Relaxed structures from a DFT study of Pt on Li's site in LiNbO3 (R3c)

They can include metastable forms and reference structures, such as a clean host or a free molecule. Learned potentials proposed many of the starting structures, and made any amorphous part.

A periodic cell (Li37Nb38O114Pt, charge +7), relaxed in r2SCAN with forces of up to 0.12 eV/Å left:
190
Lattice="7.7065 10.3818 4.6279 12.8441 -1.4831 -4.6279 -5.1376 11.8649 -4.6279" pbc="T T T"
Pt 7.7 10.381 -9.128
O 8.351 9.016 -7.873
O 6.195 10.499 -7.871
O 8.558 11.622 -7.877
Li 5.101 8.89 -7.001
Li 10.293 8.872 -7.002
Li 7.713 13.374 -7.001
Nb 10.307 5.945 -6.266
Nb 2.563 10.339 -6.266
Nb 10.24 14.849 -6.266
Nb 7.7 10.372 -6.162
O 12.15 2.99 -5.402
O 9.269 4.58 -5.403
O 6.81 5.744 -5.415
O 11.95 5.746 -5.385
O 4.461 7.484 -5.421
O 9.576 7.496 -5.443
O 1.566 9.018 -5.384
O 6.733 8.983 -5.412
O 11.832 9.02 -5.422
O -0.922 10.218 -5.403
O 4.27 10.197 -5.444
O 9.393 10.232 -5.419
O 1.898 11.923 -5.405
O 6.984 11.911 -5.415
O 12.164 11.924 -5.416
O 9.26 13.442 -5.445
O 4.136 13.467 -5.416
O 6.816 14.632 -5.42
O 11.942 14.634 -5.405
O 9.592 16.373 -5.383
O 11.875 17.927 -5.403
Li 10.281 3.026 -4.713
Li 2.558 7.419 -4.663
Li 7.709 7.391 -4.656
Li 12.84 7.406 -4.662
Li 0.046 11.821 -4.713
Li 5.115 11.862 -4.66
Li 10.283 11.876 -4.66
Li 7.708 16.315 -4.669
Li 12.78 16.286 -4.711
Nb 10.073 0.136 -4.081
Nb -2.354 13.443 -4.082
Nb 15.387 17.557 -4.081
Nb 7.758 4.45 -3.987
Nb 12.853 4.445 -3.951
Nb -0.014 8.887 -3.952
Nb 5.107 8.894 -3.952
Nb 10.283 8.871 -3.955
Nb 2.542 13.293 -3.99
Nb 7.714 13.37 -3.956
Nb 12.808 13.389 -3.988
Nb 10.267 17.805 -3.951
O 8.566 -0.133 -3.079
O 5.797 1.535 -3.094
O 10.993 1.492 -3.116
O 3.553 3.096 -3.1
O 8.705 3.062 -3.118
O 13.872 3.07 -3.105
O 11.166 4.236 -3.105
O 6.022 4.272 -3.097
O 3.255 6 -3.094
O 8.385 5.98 -3.088
O 13.517 5.975 -3.078
O 0.982 7.55 -3.077
O 6.128 7.546 -3.096
O 11.27 7.521 -3.089
O -1.715 8.693 -3.106
O 3.443 8.718 -3.087
O 8.596 8.714 -3.101
O 13.718 8.715 -3.095
O 5.81 10.439 -3.104
O 10.942 10.434 -3.102
O 16.083 10.427 -3.1
O 0.651 10.453 -3.108
O -1.632 11.971 -3.117
O 3.551 11.986 -3.087
O 8.7 11.988 -3.105
O 13.831 11.976 -3.098
O 0.868 13.17 -3.116
O 6.036 13.159 -3.099
O 11.169 13.172 -3.086
O 16.311 13.152 -3.093
O -1.836 14.883 -3.079
O 3.255 14.887 -3.098
O 8.395 14.896 -3.086
O 13.537 14.903 -3.117
O 0.996 16.447 -3.093
O 6.136 16.42 -3.094
O 11.292 16.449 -3.108
O 16.371 16.383 -3.08
O 3.469 17.613 -3.1
O 8.61 17.615 -3.077
O 13.75 17.668 -3.117
O 10.949 19.376 -3.106
Li 10.284 5.919 -2.392
Li 15.341 5.894 -2.364
Li 0 6.007 -2.362
Li 5.15 5.978 -2.358
Li 2.553 10.371 -2.391
Li 7.701 10.378 -2.373
Li 12.791 10.364 -2.36
Li 5.17 14.789 -2.358
Li 10.274 14.844 -2.393
Li 7.764 19.235 -2.363
Li 7.663 1.503 -2.32
Li 15.407 14.781 -2.318
Li 0.035 14.851 -2.317
Nb 0.08 3.134 -1.828
Nb 17.791 7.399 -1.826
Nb 5.234 20.607 -1.825
Nb 10.291 2.917 -1.682
Nb 5.192 3.058 -1.73
Nb 7.699 7.418 -1.657
Nb -0.055 11.867 -1.684
Nb 5.143 11.862 -1.659
Nb 10.269 11.85 -1.661
Nb 15.294 11.863 -1.729
Nb 2.622 16.211 -1.732
Nb 12.871 16.354 -1.683
Nb 2.565 7.407 -1.64
Nb 12.844 7.41 -1.639
Nb 7.699 16.312 -1.64
O 4.115 1.566 -0.842
O 1.638 2.744 -0.755
O 6.793 2.78 -0.785
O 4.44 4.496 -0.759
O 9.579 4.479 -0.792
O 1.547 6.046 -0.789
O 11.846 6.042 -0.778
O 6.691 6.061 -0.781
O 4.234 7.234 -0.758
O 9.374 7.223 -0.773
O 14.532 7.214 -0.788
O 12.159 8.945 -0.759
O 17.347 8.946 -0.757
O 1.877 8.955 -0.775
O 7.017 8.963 -0.783
O 4.136 10.51 -0.771
O 9.268 10.491 -0.787
O 14.427 10.492 -0.761
O 1.657 11.701 -0.793
O 6.819 11.677 -0.785
O 11.946 11.66 -0.783
O 17.127 11.678 -0.842
O 4.472 13.414 -0.782
O 9.599 13.399 -0.77
O 14.738 13.391 -0.786
O 1.578 14.969 -0.782
O 6.716 14.955 -0.758
O 11.872 14.954 -0.793
O 4.242 16.146 -0.76
O 9.385 16.136 -0.777
O 1.867 17.893 -0.842
O 7.028 17.874 -0.787
O 4.118 19.449 -0.756
Li 5.132 8.908 -0.16
Li 10.26 8.886 -0.159
Li 7.713 13.337 -0.159
Li 7.669 4.447 -0.083
Li 12.855 13.316 -0.086
Li 2.582 13.373 -0.084
Li 2.549 4.511 -0.035
Li 15.36 8.847 -0.037
Li 5.197 17.777 -0.037
Nb 10.241 5.812 0.578
Nb 7.705 10.377 0.628
Nb 2.475 10.466 0.578
Nb 10.391 14.861 0.577
Nb 5.131 5.926 0.664
Nb 12.841 10.374 0.664
Nb 5.131 14.829 0.663
O 10.973 7.428 1.535
O 3.512 9.018 1.532
O 8.681 8.993 1.514
O 6.011 10.225 1.516
O 8.412 11.923 1.511
O 8.621 14.692 1.533
O 3.462 5.744 1.553
O 5.83 7.492 1.565
O 13.835 9.022 1.552
O 11.137 10.2 1.566
O 6.139 13.443 1.565
O 5.807 16.368 1.553
Li 7.709 7.376 2.131
Li 5.098 11.877 2.13
Li 10.297 11.883 2.132
O 6.882 8.938 3.789
O 9.367 10.393 3.789
O 6.858 11.81 3.789

A periodic cell (Li37Nb38O114Pt, charge +6, atomic moments summing to 2.7 μB), relaxed in r2SCAN:
190
Lattice="7.7065 10.3818 4.6279 12.8441 -1.4831 -4.6279 -5.1376 11.8649 -4.6279" pbc="T T T"
Pt 7.708 10.379 -9.05
O 8.344 9.011 -7.785
O 6.206 10.513 -7.785
O 8.575 11.614 -7.785
Li 5.113 8.892 -6.941
Li 10.294 8.876 -6.941
Li 7.718 13.369 -6.942
Nb 10.308 5.944 -6.207
Nb 2.568 10.345 -6.208
Nb 10.249 14.848 -6.207
Nb 7.708 10.379 -6.084
O 6.817 5.746 -5.358
O 4.464 7.485 -5.364
O 9.581 7.494 -5.385
O 11.839 9.017 -5.364
O 4.273 10.201 -5.386
O 9.405 10.23 -5.35
O 12.167 11.925 -5.359
O 9.271 13.444 -5.385
O 4.14 13.468 -5.36
O 6.823 14.636 -5.364
O 12.162 2.981 -5.344
O 9.274 4.577 -5.346
O 11.956 5.741 -5.333
O 1.568 9.021 -5.333
O 6.732 8.985 -5.349
O -0.926 10.221 -5.345
O 1.9 11.925 -5.347
O 6.99 11.922 -5.35
O 11.952 14.638 -5.346
O 9.601 16.376 -5.333
O 11.887 17.936 -5.345
Li 10.292 3.021 -4.659
Li 0.042 11.821 -4.66
Li 12.789 16.296 -4.658
Li 2.564 7.428 -4.605
Li 7.714 7.395 -4.589
Li 12.836 7.4 -4.604
Li 5.122 11.866 -4.591
Li 10.289 11.876 -4.59
Li 7.723 16.31 -4.605
Nb 10.075 0.131 -4.016
Nb -2.351 13.453 -4.016
Nb 15.399 17.553 -4.017
Nb 7.762 4.449 -3.928
Nb 12.856 4.437 -3.9
Nb -0.012 8.892 -3.9
Nb 5.117 8.894 -3.892
Nb 10.289 8.878 -3.892
Nb 2.545 13.297 -3.928
Nb 7.717 13.365 -3.892
Nb 12.815 13.391 -3.928
Nb 10.279 17.806 -3.9
O 10.993 1.497 -3.057
O 8.704 3.058 -3.06
O 11.17 4.233 -3.055
O 0.655 10.456 -3.056
O -1.626 11.975 -3.058
O 0.87 13.178 -3.06
O 13.55 14.902 -3.059
O 11.3 16.449 -3.056
O 13.757 17.664 -3.058
O 8.561 -0.133 -3.021
O 5.798 1.535 -3.036
O 3.559 3.103 -3.044
O 13.881 3.067 -3.049
O 6.027 4.273 -3.04
O 3.264 6.007 -3.041
O 8.392 5.977 -3.032
O 13.517 5.971 -3.027
O 6.133 7.545 -3.037
O 11.276 7.519 -3.034
O 0.986 7.553 -3.027
O -1.711 8.691 -3.049
O 3.447 8.721 -3.034
O 8.602 8.712 -3.041
O 13.717 8.718 -3.04
O 5.816 10.439 -3.042
O 10.951 10.432 -3.037
O 16.085 10.425 -3.045
O 3.553 11.989 -3.032
O 8.706 11.987 -3.042
O 13.837 11.978 -3.041
O 16.323 13.15 -3.036
O 6.041 13.161 -3.037
O 11.178 13.174 -3.032
O -1.822 14.896 -3.021
O 3.259 14.888 -3.041
O 8.402 14.898 -3.034
O 6.143 16.414 -3.041
O 16.385 16.374 -3.022
O 1.002 16.455 -3.037
O 3.48 17.611 -3.045
O 8.62 17.614 -3.027
O 10.955 19.38 -3.05
Li 7.663 1.503 -2.253
Li 10.29 5.919 -2.342
Li 15.334 5.891 -2.308
Li 0.008 6.02 -2.308
Li 5.158 5.981 -2.297
Li 2.555 10.374 -2.341
Li 7.708 10.379 -2.308
Li 12.792 10.37 -2.296
Li 5.175 14.786 -2.297
Li 10.281 14.845 -2.341
Li 15.417 14.776 -2.257
Li 0.046 14.857 -2.257
Li 7.782 19.228 -2.309
Nb 0.11 3.148 -1.795
Nb 17.772 7.413 -1.796
Nb 5.245 20.576 -1.796
Nb 5.193 3.06 -1.672
Nb 15.304 11.861 -1.672
Nb 2.628 16.216 -1.672
Nb 10.305 2.902 -1.633
Nb 2.566 7.418 -1.584
Nb 7.71 7.419 -1.595
Nb 12.843 7.406 -1.584
Nb -0.066 11.869 -1.633
Nb 5.144 11.857 -1.596
Nb 10.271 11.861 -1.596
Nb 7.715 16.313 -1.584
Nb 12.885 16.366 -1.632
O 4.119 1.57 -0.781
O 17.131 11.676 -0.781
O 1.874 17.891 -0.782
O 1.642 2.729 -0.699
O 6.797 2.781 -0.731
O 4.444 4.5 -0.703
O 9.581 4.472 -0.741
O 1.556 6.048 -0.736
O 11.856 6.031 -0.726
O 6.696 6.062 -0.724
O 4.235 7.242 -0.701
O 9.384 7.219 -0.719
O 14.536 7.217 -0.737
O 12.162 8.94 -0.701
O 1.869 8.961 -0.725
O 7.031 8.959 -0.72
O 17.367 8.952 -0.7
O 4.133 10.509 -0.719
O 9.276 10.503 -0.72
O 14.431 10.492 -0.704
O 1.657 11.711 -0.741
O 6.817 11.675 -0.72
O 11.952 11.662 -0.724
O 4.477 13.414 -0.723
O 9.608 13.411 -0.718
O 14.744 13.39 -0.732
O 1.583 14.968 -0.731
O 6.728 14.956 -0.701
O 11.887 14.955 -0.741
O 4.249 16.146 -0.704
O 9.399 16.147 -0.725
O 7.033 17.873 -0.736
O 4.115 19.458 -0.701
Li 5.142 8.92 -0.118
Li 10.254 8.886 -0.12
Li 7.728 13.331 -0.119
Li 7.667 4.445 -0.027
Li 2.557 4.518 0.023
Li 15.36 8.848 0.022
Li 12.867 13.312 -0.027
Li 2.59 13.381 -0.026
Li 5.207 17.772 0.022
Nb 10.246 5.788 0.618
Nb 2.463 10.476 0.618
Nb 10.413 14.873 0.619
Nb 5.137 5.933 0.722
Nb 7.708 10.379 0.703
Nb 12.843 10.376 0.721
Nb 5.143 14.828 0.721
O 3.47 5.752 1.61
O 10.993 7.411 1.584
O 5.838 7.5 1.624
O 3.496 9.018 1.584
O 8.683 8.995 1.588
O 13.834 9.023 1.609
O 6.023 10.229 1.589
O 11.137 10.199 1.625
O 8.42 11.915 1.589
O 6.15 13.439 1.625
O 8.636 14.71 1.586
O 5.82 16.364 1.608
Li 7.72 7.364 2.175
Li 5.092 11.878 2.173
Li 10.314 11.897 2.174
O 6.88 8.927 3.898
O 9.381 10.388 3.9
O 6.864 11.824 3.9

A periodic cell (Li37Nb38O114Pt, charge -2, atomic moments summing to 0.9 μB), relaxed in r2SCAN with forces of up to 0.11 eV/Å left:
190
Lattice="7.7065 10.3818 4.6279 12.8441 -1.4831 -4.6279 -5.1376 11.8649 -4.6279" pbc="T T T"
O 8.406 8.943 -7.621
O 6.066 10.489 -7.552
O 8.648 11.789 -7.448
Li 10.293 8.95 -6.969
Li 5.119 8.867 -6.918
Li 7.686 13.388 -6.863
Nb 10.26 5.941 -6.256
Nb 10.305 14.772 -6.269
Nb 2.576 10.368 -6.24
Nb 7.691 10.392 -6.226
O 12.217 2.98 -5.35
O 9.28 4.558 -5.386
O 11.938 5.739 -5.386
O 6.832 5.779 -5.368
O 4.468 7.478 -5.372
O 1.606 8.985 -5.37
O 11.829 9.018 -5.375
O -0.795 10.161 -5.371
O 1.873 11.898 -5.362
O 12.159 11.939 -5.352
O 4.15 13.435 -5.387
O 6.817 14.625 -5.377
O 11.976 14.668 -5.367
O 9.611 16.362 -5.386
O 11.847 17.891 -5.377
O 9.584 7.459 -5.343
O 6.728 9.005 -5.322
O 4.243 10.202 -5.35
O 9.372 10.187 -5.331
O -3.02 11.773 -5.252
O 6.996 11.899 -5.3
O 9.288 13.479 -5.325
Li 10.303 2.934 -4.651
Li 2.579 7.416 -4.627
Li 7.713 7.414 -4.602
Li 12.828 7.4 -4.635
Li -0.056 11.88 -4.621
Li 5.127 11.856 -4.602
Li 10.274 11.859 -4.636
Li 7.734 16.283 -4.647
Li 12.864 16.314 -4.622
Nb 12.839 4.414 -3.951
Nb -2.728 13.377 -4.018
Nb 10.265 -0.058 -3.904
Nb 7.717 4.451 -3.936
Nb 0.001 8.919 -3.939
Nb 5.154 8.897 -3.918
Nb 10.269 8.905 -3.929
Nb 2.574 13.34 -3.935
Nb 7.704 13.339 -3.905
Nb 12.842 13.352 -3.932
Nb 10.27 17.757 -3.95
Nb 15.424 17.852 -3.94
O 8.561 -0.19 -3.059
O 5.827 1.526 -3.058
O 3.601 3.101 -3.097
O 8.695 3.078 -3.054
O 11.154 4.245 -3.07
O 6.046 4.285 -3.064
O 3.28 6 -3.066
O 8.396 5.991 -3.056
O 13.507 5.986 -3.076
O 1.013 7.535 -3.053
O 11.26 7.528 -3.061
O -1.677 8.732 -3.054
O 3.466 8.736 -3.054
O 13.719 8.717 -3.051
O 3.57 11.974 -3.064
O 13.812 11.982 -3.061
O 11.165 13.176 -3.058
O 3.266 14.88 -3.071
O 13.543 14.895 -3.054
O 0.999 16.431 -3.066
O 6.157 16.376 -3.072
O 16.402 16.45 -3.069
O 3.476 17.619 -3.059
O 8.597 17.597 -3.061
O 13.737 17.628 -3.068
O 10.945 19.309 -3.054
O 10.97 1.496 -3.048
O 13.817 3.097 -3.019
O 6.129 7.537 -3.018
O 8.6 8.723 -3.032
O 0.689 10.439 -3.031
O 5.832 10.434 -3.034
O 10.965 10.438 -3.044
O 16.081 10.45 -3.041
O 8.69 11.971 -3.035
O -1.555 12.083 -3.034
O 0.917 13.184 -3.041
O 6.024 13.182 -3.026
O 16.307 13.163 -3.035
O -1.904 14.91 -3.047
O 8.411 14.873 -3.049
O 11.273 16.425 -3.05
Li 7.703 1.472 -2.326
Li -0.002 5.941 -2.312
Li 5.154 5.929 -2.304
Li 10.274 5.92 -2.339
Li 15.385 5.908 -2.333
Li 2.556 10.402 -2.302
Li 12.841 10.374 -2.31
Li -0.03 14.823 -2.349
Li 5.136 14.829 -2.308
Li 10.285 14.823 -2.31
Li 15.417 14.84 -2.327
Li 7.783 19.24 -2.296
Li 7.709 10.381 -2.233
Nb 0.105 2.938 -1.667
Nb -0.066 11.882 -1.657
Nb 5.233 20.585 -1.717
Nb 10.278 2.932 -1.639
Nb 5.145 2.963 -1.619
Nb 2.562 7.43 -1.626
Nb 7.718 7.434 -1.595
Nb 12.838 7.388 -1.629
Nb 17.929 7.402 -1.64
Nb 5.14 11.862 -1.6
Nb 10.276 11.866 -1.611
Nb 15.386 11.882 -1.604
Nb 2.562 16.311 -1.615
Nb 7.693 16.307 -1.62
Nb 12.87 16.324 -1.627
O 19.188 10.646 -0.903
O 4.163 1.628 -0.75
O 6.833 2.778 -0.757
O 1.833 2.973 -0.767
O 4.487 4.531 -0.76
O 11.853 6.008 -0.773
O 14.384 10.48 -0.766
O 9.617 13.437 -0.776
O 14.683 13.434 -0.753
O 6.715 14.936 -0.751
O 4.255 16.131 -0.753
O 4.122 19.361 -0.766
O 1.652 20.527 -0.78
O 9.584 4.462 -0.74
O 1.592 6.071 -0.725
O 6.737 6.054 -0.735
O 4.251 7.248 -0.749
O 9.407 7.218 -0.745
O 14.509 7.227 -0.746
O 12.148 8.928 -0.744
O 17.263 8.905 -0.692
O 1.876 8.956 -0.734
O 7.076 8.97 -0.682
O 4.136 10.5 -0.735
O 9.279 10.517 -0.732
O 1.654 11.678 -0.738
O 6.796 11.666 -0.716
O 11.946 11.686 -0.729
O 4.434 13.399 -0.728
O 1.588 14.937 -0.737
O 11.871 14.967 -0.749
O 9.39 16.137 -0.743
O 1.877 17.827 -0.734
O 7.015 17.829 -0.726
O 16.961 11.731 -0.631
Li 7.7 4.435 -0.005
Li 2.64 4.513 0.023
Li 5.156 8.923 0.004
Li 10.263 8.904 -0.049
Li 15.385 8.882 0.009
Li 2.545 13.335 -0.005
Li 7.719 13.339 -0.031
Li 12.833 13.358 0.005
Li 5.123 17.782 0.014
Nb 5.142 5.939 0.685
Nb 10.275 5.87 0.658
Nb 2.53 10.415 0.676
Nb 12.866 10.361 0.685
Nb 5.137 14.832 0.694
Nb 10.292 14.857 0.68
Nb 7.741 10.406 0.802
O 8.511 12.081 1.357
O 8.754 8.979 1.533
O 6.175 13.499 1.533
O 3.466 5.763 1.557
O 11.06 7.373 1.573
O 5.826 7.484 1.553
O 3.544 9.032 1.572
O 13.839 8.994 1.568
O 6.004 10.219 1.558
O 11.182 10.166 1.552
O 8.626 14.693 1.591
O 5.818 16.379 1.564
Li 5.114 11.905 2.211
Li 10.39 11.871 2.187
Li 7.696 7.406 2.314
Pt 7.91 10.898 3.878

A periodic cell (Li15Nb16O48Pt, charge +1), relaxed in r2SCAN with forces of up to 0.39 eV/Å left:
80
Lattice="-5.1376 -8.8986 0 -10.2753 0 0 -5.1376 -2.9662 -9.2559" pbc="T T T"
Li -15.442 -11.834 -9.197
Li -12.787 -7.562 -9.13
Nb -12.817 -10.454 -8.544
Nb -17.986 -10.348 -8.511
Nb -10.29 -5.958 -8.538
Nb -15.449 -5.905 -8.454
O -14.483 -10.599 -7.661
O -12.159 -8.875 -7.698
O -17.264 -8.79 -7.666
O -14.397 -7.298 -7.731
O -12 -6.124 -7.722
O -9.624 -4.412 -7.683
O -11.856 -2.842 -7.673
O -9.302 -7.292 -7.644
O -6.856 -6.089 -7.601
O -6.751 -2.86 -7.561
O -9.32 -10.536 -7.549
O -14.712 -4.49 -7.44
Li -10.302 -8.905 -6.985
Li -15.375 -8.924 -6.947
Li -12.816 -4.458 -6.921
Li -7.758 -4.438 -6.914
Nb -12.859 -7.404 -6.253
Nb -7.677 -7.431 -6.238
Nb -10.286 -2.968 -6.232
Nb -5.134 -2.957 -6.192
O -16.1 -10.325 -5.381
O -8.697 -8.8 -5.351
O -13.884 -8.744 -5.424
O -11.152 -7.572 -5.397
O -8.612 -3.208 -5.373
O -11.007 -10.31 -5.345
O -16.316 -7.604 -5.319
O -13.499 -5.89 -5.325
O -8.39 -5.903 -5.313
O -11.288 -4.335 -5.345
O -6.117 -4.321 -5.266
O -13.754 -3.123 -5.258
Li -12.937 -10.381 -4.863
Li -17.945 -10.39 -4.67
Li -15.371 -5.947 -4.589
Li -10.285 -5.902 -4.601
Nb -10.24 -8.831 -4.025
Nb -15.423 -8.911 -3.89
Nb -7.695 -4.526 -3.934
Nb -12.817 -4.444 -3.906
O -9.176 -1.434 -3.311
O -6.88 -9.13 -3.096
O -11.963 -8.973 -3.108
O -14.705 -7.35 -3.079
O -9.598 -7.343 -3.053
O -4.269 -1.376 -3.058
O -6.726 -5.857 -2.998
O -11.806 -5.768 -2.994
O -4.23 -4.694 -3.009
O -9.357 -4.596 -3.028
O -7.001 -2.954 -2.965
O -12.169 -2.905 -2.991
Li -12.812 -7.327 -2.363
Li -10.26 -2.982 -2.377
Li -7.744 -7.445 -2.337
Li -5.14 -3.064 -2.335
Nb -7.55 -1.406 -1.866
Nb -2.776 -1.48 -1.688
Nb -10.213 -5.903 -1.562
Nb -5.103 -5.938 -1.601
O -13.301 -8.565 -0.889
O -8.44 -8.793 -0.773
O -8.494 -6.128 -0.756
O -3.684 -2.883 -0.785
O -9.026 -2.241 -0.771
Pt -10.014 -0.412 -0.764
O -5.931 -7.519 -0.713
O -13.743 -6.029 -0.67
O -5.876 -4.466 -0.711
O -10.862 -4.331 -0.708
O -6.091 -1.67 -0.734
O -11.173 -7.215 -0.642
O -1.259 -1.694 -0.512
Li -12.81 -4.419 -0.03

A periodic cell (Li15Nb16O48Pt, charge +7), relaxed in HSE06 with forces of up to 0.28 eV/Å left:
80
Lattice="-5.1376 -8.8986 0 -10.2753 0 0 -5.1376 -2.9662 -9.2559" pbc="T T T"
Pt -5.125 -2.967 -9.037
Nb -17.768 -10.276 -8.598
Nb -13.039 -10.259 -8.581
Nb -15.443 -6.175 -8.611
Nb -10.276 -5.929 -8.51
O -9.41 -10.658 -7.789
O -14.831 -4.309 -7.8
O -6.609 -2.815 -7.79
O -12.206 -8.903 -7.663
O -9.229 -7.218 -7.66
O -11.918 -6.198 -7.663
O -6.746 -6.103 -7.676
O -9.686 -4.377 -7.662
O -11.893 -2.784 -7.671
O -14.53 -10.558 -7.631
O -17.3 -8.828 -7.635
O -14.42 -7.286 -7.629
Li -10.297 -8.831 -7.05
Li -7.755 -4.493 -7.055
Li -12.777 -4.472 -7.039
Li -15.409 -8.893 -6.78
Nb -12.858 -7.383 -6.197
Nb -7.723 -7.441 -6.203
Nb -10.25 -2.974 -6.201
Nb -5.137 -2.943 -6.04
O -16.021 -10.349 -5.341
O -10.971 -10.335 -5.288
O -13.862 -8.693 -5.334
O -8.742 -8.722 -5.347
O -16.371 -7.653 -5.329
O -11.204 -7.628 -5.305
O -13.466 -5.862 -5.341
O -8.339 -5.875 -5.32
O -11.283 -4.29 -5.314
O -6.094 -4.309 -5.292
O -8.627 -3.202 -5.347
O -13.76 -3.118 -5.287
Li -12.939 -10.373 -4.771
Li -15.372 -6.006 -4.767
Li -10.274 -5.937 -4.794
Li -17.939 -10.302 -4.748
Nb -10.372 -8.818 -3.951
Nb -7.726 -4.582 -3.961
Nb -12.717 -4.4 -3.952
Nb -15.418 -8.922 -3.908
O -11.928 -9.075 -2.955
O -6.792 -9.139 -3.046
O -14.79 -7.373 -3.014
O -9.643 -7.364 -3.01
O -6.718 -5.783 -2.962
O -11.825 -5.749 -3.002
O -9.331 -4.675 -2.998
O -4.173 -4.631 -3.008
O -7.04 -2.968 -3.022
O -12.179 -2.928 -2.964
O -9.253 -1.33 -3.046
O -4.182 -1.295 -3.006
Li -7.694 -7.458 -2.465
Li -12.87 -7.381 -2.473
Li -10.243 -2.951 -2.467
Li -5.122 -2.963 -2.327
Nb -5.013 -5.759 -1.767
Nb -7.611 -1.678 -1.791
Nb -2.772 -1.452 -1.753
Nb -10.263 -5.945 -1.723
O -13.794 -8.925 -0.683
O -8.28 -8.844 -0.694
O -5.912 -7.538 -0.748
O -11.287 -7.261 -0.733
O -13.791 -6.227 -0.708
O -8.613 -6.163 -0.729
O -10.91 -4.393 -0.74
O -5.74 -4.447 -0.706
O -3.575 -2.753 -0.722
O -8.749 -2.717 -0.683
O -6.112 -1.718 -0.719
O -11.106 -1.417 -0.709
Li -7.606 -4.406 0
Li -2.661 -4.388 -0.019
Li -5.148 -0.106 -0.028

A periodic cell (Li15Nb16O48Pt, charge +7, net moment 2 μB), relaxed in HSE06 with forces of up to 0.14 eV/Å left:
80
Lattice="-5.1376 -8.8986 0 -10.2753 0 0 -5.1376 -2.9662 -9.2559" pbc="T T T"
Pt -5.156 -2.994 -8.939
Nb -15.434 -6.279 -8.683
Nb -17.775 -10.269 -8.59
Nb -13.038 -10.265 -8.572
Nb -10.267 -5.919 -8.528
O -14.802 -4.382 -7.798
O -9.404 -10.683 -7.69
O -12.191 -8.913 -7.672
O -14.397 -7.345 -7.651
O -9.202 -7.204 -7.676
O -11.907 -6.203 -7.671
O -6.694 -6.055 -7.692
O -9.686 -4.376 -7.665
O -11.902 -2.786 -7.68
O -6.649 -2.825 -7.691
O -14.541 -10.567 -7.62
O -17.293 -8.809 -7.638
Li -10.286 -8.812 -7.081
Li -7.747 -4.486 -7.053
Li -12.678 -4.48 -6.958
Li -15.41 -8.906 -6.768
Nb -7.722 -7.452 -6.214
Nb -12.876 -7.383 -6.22
Nb -10.239 -2.951 -6.207
Nb -5.148 -2.874 -5.993
O -8.741 -8.721 -5.353
O -13.466 -5.86 -5.367
O -16.021 -10.347 -5.336
O -13.859 -8.692 -5.334
O -16.37 -7.65 -5.335
O -11.203 -7.624 -5.316
O -8.33 -5.87 -5.338
O -11.29 -4.282 -5.331
O -6.082 -4.292 -5.299
O -8.631 -3.199 -5.34
O -13.763 -3.099 -5.266
O -11.027 -10.305 -5.234
Li -12.98 -10.373 -4.769
Li -17.927 -10.291 -4.762
Li -15.366 -5.996 -4.806
Li -10.273 -5.92 -4.822
Nb -10.418 -8.802 -3.963
Nb -7.711 -4.597 -3.977
Nb -12.703 -4.384 -3.956
Nb -15.412 -8.89 -3.9
O -6.783 -9.13 -3.03
O -14.784 -7.367 -3.024
O -9.625 -7.364 -3.019
O -11.816 -5.757 -3.031
O -6.707 -5.798 -2.974
O -9.316 -4.687 -3.01
O -4.16 -4.614 -3.014
O -7.04 -2.979 -3.021
O -12.17 -2.917 -2.969
O -9.257 -1.314 -3.031
O -4.221 -1.293 -3.028
O -11.944 -9.053 -2.934
Li -10.231 -2.986 -2.558
Li -7.708 -7.45 -2.499
Li -12.864 -7.348 -2.504
Li -5.132 -2.969 -2.316
Nb -4.982 -5.76 -1.798
Nb -7.627 -1.697 -1.809
Nb -2.813 -1.422 -1.798
Nb -10.244 -5.989 -1.743
O -10.967 -4.437 -0.775
O -8.264 -8.828 -0.72
O -11.281 -7.263 -0.726
O -13.803 -6.259 -0.707
O -8.614 -6.156 -0.729
O -5.721 -4.46 -0.717
O -8.786 -2.705 -0.682
O -3.576 -2.738 -0.736
O -6.133 -1.72 -0.719
O -13.735 -8.9 -0.632
O -5.963 -7.469 -0.587
O -11.148 -1.481 -0.624
Li -7.563 -4.435 -0.006
Li -2.693 -4.379 -0.045
Li -5.174 -0.111 -0.018
